First-principles data

At the r2SCAN meta-GGA level, the (100) sodium iodate surface in Pnma (9.6 Å thick film) shows an ionization energy of 7.3 eV.
According to HSE06 hybrid DFT, the point defect Ni$_{Au}$ (site 1 of 3) in Sr$_2$MgAu$_4$Ge$_3$ in P-4m2 (sublattice concentration 1/16) has a substitution energy of 0.2 eV.
According to r2SCAN meta-GGA, vanadium on the Ca site in monoclinic CaGe$_2$O$_5$ (sublattice concentration 1/4) has a substitution energy of 3.5 eV.
According to MGGAC, NpAl$_2$ in Fd-3m has a N(E) within ~0.4 eV of E$_F$ of 1.828 states/eV per atom, a spin polarization ratio near the Fermi energy of 78.34 % and a maximum site-projected spin moment of 4.086 μ_B. As measured, NpAl2 (Fd-3m) has an ordered moment of 1.51 μB (polycrystal, for Np, Mössbauer hyperfine field).
At the DFT-LDA level, TaAg in Pm-3m shows a 589 nm reflectivity of 55.45 %, a refractive index at 589 nm of 2.244, an optical constant k at λ = 589 nm of 3.102, a refractive index at 193 nm of 2.090 and an optical constant k at λ = 193 nm of 2.291.
According to HISS, the (110) surface of Nb2W2Mo in Fmm2 (7.8 Å film) has a N(E) within ~0.2 eV of E$_F$ of 0.619 states/eV per atom.
According to r2SCAN+D4+SOC, ordered AgZnAl$_{0.25}$Ga$_{0.75}$Te$_3$ in P1 has a hole conductivity effective mass (directional harmonic mean) of 0.163 m_e.
At the HSE06 hybrid DFT level, ordered SnHf$_{0.5}$Zr$_{0.5}$S$_3$ in Pmc2$_1$ shows a calculated band-gap energy of 1.7 eV.
At the BEEF-vdW level, the neutral point defect Mo$_{Ti}$ in Zr$_2$TiMoC$_4$ in R3m (32-atom supercell) shows a N(E) within ~0.4 eV of E$_F$ of 0.272 states/eV per atom.
At the r2SCAN+rVV10 level, the (100) Mn$_2$Hg$_5$ surface in P4/mbm (14.6 Å thick film) (remark: doubtful: it includes the strain energy of another functional's geometry) shows a surface formation energy of 0.8 J/m².
According to HSE06 hybrid DFT, the point defect Ca$_{Mg}$ (next to 4 Mg and 12 Ni) in Mg$_3$YNi$_8$ in R3m (sublattice concentration 1/12) has a N(E) within ~0.4 eV of E$_F$ of 0.568 states/eV per atom.
At the HSE06@PBE level, Cd4SSeTe2 in Pmm2 shows a calculated largest spacing between adjacent energy levels near the Fermi level of 1.300 eV and a calculated occupied-unoccupied gap of 1.300 eV.
At the r2SCAN+D3(BJ) level, an atomically thin sheet of ZrSe$_2$I$_2$ in C2/m (1-layer-thick film) shows an ionization energy of 6.1 eV.
At the BEEF-vdW level, the neutral point defect V$_{In}$ in InBi$_3$Te$_4$ in I4/mmm (40-atom supercell, referenced to the pure elements) (remark: doubtful: it includes the strain energy of another functional's geometry) shows an energy of formation of 0.1 eV.
According to r2SCAN+D3(BJ), the (110) scandium niobate surface in C2/c (9.0 Å thick film) has a CBM depth below vacuum of 2.7 eV.
According to HSE03, a (11-20) film of PdNi (about 8 Å thick, with Fe for the outermost Pd) has a calculated band-gap energy of 0.0 eV.
According to DFT-LDA, the (101) Ba$_8$Ca surface in I4/mmm (11.2 Å thick film) has a N(E) within ~0.2 eV of E$_F$ of 2.116 states/eV per atom.
At the r2SCAN meta-GGA level, the neutral point defect V$_{Mn}$ in a sheet of TiMn$_2$S$_6$ (27-atom supercell) shows a z$_{max}$ − z$_{min}$ of the atomic positions of 2.955 Å, a mean outward relaxation of the nearest neighbours around the defect of -0.288 Å and a maximum host-atom displacement of 1.718 Å.
According to N12, a (001) film of SrNi4P2 (about 9 Å thick (on the ordered crystal's own axes)) has a calculated band-gap energy of 0.0 eV.
According to r2SCAN meta-GGA, the point defect Cu$_{Pt}$ in a sheet of PtPdTe$_3$S (sublattice concentration 1/4) (remark: doubtful) has a work function of 4.7 eV.
According to SG4, ordered MoTe$_{0.25}$S$_{1.75}$ in R3m has a hole conductivity effective mass (directional harmonic mean) of 0.920 m_e.
At the r2SCAN meta-GGA level, the neutral point defect Li$_{i}$ in NiAlS$_2$ in I-42d (32-atom supercell) (remark: doubtful: the cells may differ in a second way, such as a distortion that only some of them made, so their differences needn't come from the stated change) shows a N(E) within ~0.4 eV of E$_F$ of 0.292 states/eV per atom.
At the HSE06 hybrid DFT level, the (001) surface of K2TlVSe4 in I-42m (15.3 Å film) shows a CBM depth below vacuum of 4.0 eV.
At the BEEF-vdW level, Au substituting for Co (next to 5 Hf and 2 Zr) in Hf3ZrCo2 in Pmc21 (1 in 8) shows a N(E) within ~0.4 eV of E$_F$ of 0.795 states/eV per atom.
According to PET-OMat-S (machine-learned potential), ordered PbS$_{0.2}$Se$_{0.4}$Te$_{0.4}$ in Immm has a formation energy per atom of -0.5 eV per atom.
According to HSE06 hybrid DFT, the point defect Br$_{C}$ in 2H-silicon carbide in P6$_3$mc (sublattice concentration 1/36) has a substitution energy of 9.1 eV.
At the rev-vdW-DF2 level, the neutral point defect V$_{La}$ in La$_2$PtPd$_5$ in Pbam (32-atom supercell) shows a N(E) within ~0.4 eV of E$_F$ of 0.650 states/eV per atom.
According to LDA+SOC, the (110) Cs$_2$NaScH$_6$ surface in Fm-3m (9.4 Å thick film) has an ionization energy of 5.0 eV.
According to r2SCAN meta-GGA, the neutral point defect V$_{Mn}$ in CrMn$_2$C in Cmcm (24-atom supercell) has a mean outward relaxation of the nearest neighbours around the defect of -0.065 Å and a maximum host-atom displacement of 0.121 Å.
At the GGA-PBEsol level, RuRhCoAl$_3$ in P3m1 shows a lowest Γ-point phonon frequency excluding acoustic modes (imaginary reported as negative) of 190.9 1/cm.
At the HSE06 hybrid DFT level, the (010) Pb$_7$S$_5$Se$_2$ surface in P-1 (8.5 Å thick film) shows an ionization energy of 4.7 eV.
At the HSE06 hybrid DFT level, a neutral Cu vacancy in TlCuSe in P4/nmm (24-atom cell) shows a calculated largest spacing between adjacent energy levels near the Fermi level of 0.524 eV and a calculated occupied-unoccupied gap of 0.000 eV. When TlCuSe (P4/nmm) is measured, the band gap is 0.56 eV (polycrystal, doped, Arrhenius fit of Hall carrier density).